At the M05 level, Ba2PdSe in R-3m shows a calculated min. direct gap of 1.685 eV. At the r2SCAN level, PtAu8 in I4/mmm shows a unit-cell edge length a of 8.705 Å, a unit-cell parameter c of 4.096 Å, a D_calc of 18.95 g/cm³ and an average nearest-neighbour interatomic distance of 2.882 Å. According to PBEsol, Co5PdFe2 in R3m has a DOS near EF (about ±0.2 eV) of 1.099 states/eV per atom, a spin polarization near EF of -61.74 % and a maximum local spin moment of 2.670 μ_B. According to PBEsol, Nb3Pt5 in P4/mmm has a compression modulus of 255 GPa. According to HSE12s, chromium antimonate (CrSbO4) in Cmmm has a maximum local spin moment of 2.896 μ_B. At the LDA level, LaMnTiSn2 in I-4m2 shows a DOS near EF (about ±0.2 eV) of 0.827 states/eV per atom, a spin polarization near EF of -25.50 % and a maximum local spin moment of 2.716 μ_B. According to r2SCAN, Hf3In2 in R-3m (at 2 GPa) has a relative volume change of -1.707 %. At the HSE06 level, SnReS4 in C2/m (at 4 GPa) shows a calculated VBM–CBM gap of 0.00 eV. According to PBEsol, Y4Pt4GaSn in P4/m has a DOS near EF (about ±0.4 eV) of 0.565 states/eV per atom. According to PBEsol+DMFT, AgCu2Cl4 in P-42m (at 1 GPa) has a largest screened d-shell local moment in the paramagnetic phase of 0.006 μ_B, a highest instantaneous on-site magnetic moment of the d electrons of 0.157 μ_B and a m*/m_band of 1.000. According to r2SCAN, Pd2CuIn in P4/mmm has a unit-cell edge length a of 4.062 Å, a unit-cell parameter c of 3.695 Å, a D_calc of 10.66 g/cm³, an average nearest-neighbour interatomic distance of 2.746 Å, a smallest first-neighbour distance of palladium of 2.746 Å and a largest Pd–ligand distance in the first coordination shell of 2.872 Å. According to GW (G0W0@PBE), HfSn4S4Se6 in P3m1 (biaxial ε∥ = -1%, (0001) plane) has a calculated min. direct gap of 1.524 eV and a median of the optical transition energies of 5.449 eV. At the HSE06 level, hexagonal diamond Si in P63/mmc (-3.6% biaxial strain in the (11-20) plane) (remark: doubtful: so small a gap may close between the k-points) shows a calculated VBM–CBM gap of 0.05 eV. In the lab, unstrained Si (4-layer polytype, P63/mmc) shows a band gap of 1.2 eV (optical transmission). At the r2SCAN level, PuPt in R-3m (remark: not the ground state) shows a total magnetic moment per atom of 2.64 μB/atom. Experiment gives PuPt (Cmcm) a saturation moment per atom of 0.11 μB (magnetisation). At the HSE12s level, Pt5Cu7 in Cmmm shows a calculated VBM–CBM gap of 0.00 eV. At the PBEsol level, VAu2 in P6/mmm (remark: not the ground state; doubtful) shows a compression modulus of 194 GPa. According to v2-sregTM, Ba5YO6 in C2/m has a DOS near EF (about ±0.4 eV) of 0.182 states/eV per atom. At the PBEsol level, tin niobate (SnNb2O6) in C2/c (-3.6% axial strain along [100] at fixed cross-section) shows a calculated VBM–CBM gap of 1.53 eV. As measured, unstrained SnNb2O6 (C2/c) has an optical gap of 2.3 eV (powder, diffuse reflectance). At the PBEsol level, bismuth niobate (BiNbO4) in Cmc21 shows an orientationally averaged effective hole mass (harmonic average) of 1.443 m_0. According to PBEsol, NaLi2AcP2 in P-3m1 (remark: doubtful) has an εs of 24.9. According to LDA, HfTiPd2Ge4 in P4mm has a DOS near EF (about ±0.2 eV) of 0.606 states/eV per atom. At the PET-OMat-S (machine-learned potential) level, LaAu2AgGa2 in P-3m1 shows a compression modulus of 82 GPa. At the r2SCAN+D3(BJ) level, ZrMoS2Te2 in P3m1 shows a formation energy of -0.89 eV atom⁻¹. At the LDA level, ReMo3SSe7 in Pm shows a calculated VBM–CBM gap of 0.00 eV.